## Y2TiOs3Al8 (space group Cmcm)
a learned potential, on a structure that the potential relaxed and DFT didn't results
equilibrium volume V0 from ML force field relaxation only (no DFT relaxation): 16.92 Å3/atom
E_f (MLIP energy and geometry, not DFT-relaxed): -0.546 eV atom⁻¹
MLIP energy above competing phases (MLIP-relaxed structure, no DFT relaxation): 64 meV/atom

## B₂O₃ (space group C2)
a learned potential, on a structure that the potential relaxed and DFT didn't results
equilibrium volume V0 from ML force field relaxation only (no DFT relaxation): 11.71 Å3/atom
E_f (MLIP energy and geometry, not DFT-relaxed): -2.641 eV atom⁻¹
MLIP energy above competing phases (MLIP-relaxed structure, no DFT relaxation): 45 meV/atom
observed: B2O3 (P3121): volume = 9.05 Å³/atom (diffraction); B2O3 (phase not stated): formation enthalpy = -1273.5 kJ/mol, or -2.6398 eV/atom (298.15 K)

## LiMgPt2B (space group Pmc21)
a learned potential, on a structure that the potential relaxed and DFT didn't results
equilibrium volume V0 from ML force field relaxation only (no DFT relaxation): 13.81 Å3/atom
E_f (MLIP energy and geometry, not DFT-relaxed): -0.502 eV atom⁻¹
MLIP energy above competing phases (MLIP-relaxed structure, no DFT relaxation): 97 meV/atom

## YInZr₂N₂ (space group P6₃/mmc)
a learned potential, on a structure that the potential relaxed and DFT didn't results
equilibrium volume V0 from ML force field relaxation only (no DFT relaxation): 16.23 Å3/atom
E_f (MLIP energy and geometry, not DFT-relaxed): -1.416 eV atom⁻¹
MLIP energy above competing phases (MLIP-relaxed structure, no DFT relaxation): 55 meV/atom

## LiBe2N (space group P-3m1)
a learned potential, on a structure that the potential relaxed and DFT didn't results
equilibrium volume V0 from ML force field relaxation only (no DFT relaxation): 9.04 Å3/atom
E_f (MLIP energy and geometry, not DFT-relaxed): -0.402 eV atom⁻¹
MLIP energy above competing phases (MLIP-relaxed structure, no DFT relaxation): 365 meV/atom

## TmRh₄Al (space group I4/mmm)
a learned potential, on a structure that the potential relaxed and DFT didn't results
equilibrium volume V0 from ML force field relaxation only (no DFT relaxation): 14.90 Å3/atom
E_f (MLIP energy and geometry, not DFT-relaxed): -0.720 eV atom⁻¹
MLIP energy above competing phases (MLIP-relaxed structure, no DFT relaxation): 30 meV/atom

## RbPtBi (space group Pnma)
a learned potential, on a structure that the potential relaxed and DFT didn't results
equilibrium volume V0 from ML force field relaxation only (no DFT relaxation): 26.76 Å3/atom
E_f (MLIP energy and geometry, not DFT-relaxed): -0.174 eV atom⁻¹
MLIP energy above competing phases (MLIP-relaxed structure, no DFT relaxation): 120 meV/atom

## Bi₂Te (space group P-3m1)
a learned potential, on a structure that the potential relaxed and DFT didn't results
equilibrium volume V0 from ML force field relaxation only (no DFT relaxation): 33.13 Å3/atom
E_f (MLIP energy and geometry, not DFT-relaxed): 0.002 eV atom⁻¹
MLIP energy above competing phases (MLIP-relaxed structure, no DFT relaxation): 124 meV/atom

## Li₃Mo₂N₄H (space group R-3m)
a learned potential, on a structure that the potential relaxed and DFT didn't results
equilibrium volume V0 from ML force field relaxation only (no DFT relaxation): 9.14 Å3/atom
E_f (MLIP energy and geometry, not DFT-relaxed): -0.495 eV atom⁻¹
MLIP energy above competing phases (MLIP-relaxed structure, no DFT relaxation): 119 meV/atom

## BaZnF (space group R-3m)
a learned potential, on a structure that the potential relaxed and DFT didn't results
equilibrium volume V0 from ML force field relaxation only (no DFT relaxation): 24.37 Å3/atom
E_f (MLIP energy and geometry, not DFT-relaxed): -2.073 eV atom⁻¹
MLIP energy above competing phases (MLIP-relaxed structure, no DFT relaxation): 130 meV/atom

## Pb₂Ge₁₀Te₁₁I₂ (space group Cm)
a learned potential, on a structure that the potential relaxed and DFT didn't results
equilibrium volume V0 from ML force field relaxation only (no DFT relaxation): 28.55 Å3/atom
E_f (MLIP energy and geometry, not DFT-relaxed): -0.143 eV atom⁻¹
MLIP energy above competing phases (MLIP-relaxed structure, no DFT relaxation): 21 meV/atom

## CsGeSe₃ (space group C2/c)
a learned potential, on a structure that the potential relaxed and DFT didn't results
equilibrium volume V0 from ML force field relaxation only (no DFT relaxation): 34.84 Å3/atom
E_f (MLIP energy and geometry, not DFT-relaxed): -0.724 eV atom⁻¹
MLIP energy above competing phases (MLIP-relaxed structure, no DFT relaxation): 49 meV/atom
observed: CsGeSe3 (Pna21): volume = 34.02 Å³/atom (293 K, diffraction)

## Cs₂AuF (space group R-3m)
a learned potential, on a structure that the potential relaxed and DFT didn't results
equilibrium volume V0 from ML force field relaxation only (no DFT relaxation): 34.48 Å3/atom
E_f (MLIP energy and geometry, not DFT-relaxed): -1.459 eV atom⁻¹
MLIP energy above competing phases (MLIP-relaxed structure, no DFT relaxation): 71 meV/atom

## LaSbP₄ (space group P2₁/m)
a learned potential, on a structure that the potential relaxed and DFT didn't results
equilibrium volume V0 from ML force field relaxation only (no DFT relaxation): 23.47 Å3/atom
E_f (MLIP energy and geometry, not DFT-relaxed): -0.574 eV atom⁻¹
MLIP energy above competing phases (MLIP-relaxed structure, no DFT relaxation): 76 meV/atom

## IrAlSi (space group F-43m)
a learned potential, on a structure that the potential relaxed and DFT didn't results
equilibrium volume V0 from ML force field relaxation only (no DFT relaxation): 15.72 Å3/atom
E_f (MLIP energy and geometry, not DFT-relaxed): -0.594 eV atom⁻¹
MLIP energy above competing phases (MLIP-relaxed structure, no DFT relaxation): 96 meV/atom

## Pd2AuH2 (space group I4/mmm)
a learned potential, on a structure that the potential relaxed and DFT didn't results
equilibrium volume V0 from ML force field relaxation only (no DFT relaxation): 10.08 Å3/atom
E_f (MLIP energy and geometry, not DFT-relaxed): -0.032 eV atom⁻¹
MLIP energy above competing phases (MLIP-relaxed structure, no DFT relaxation): 48 meV/atom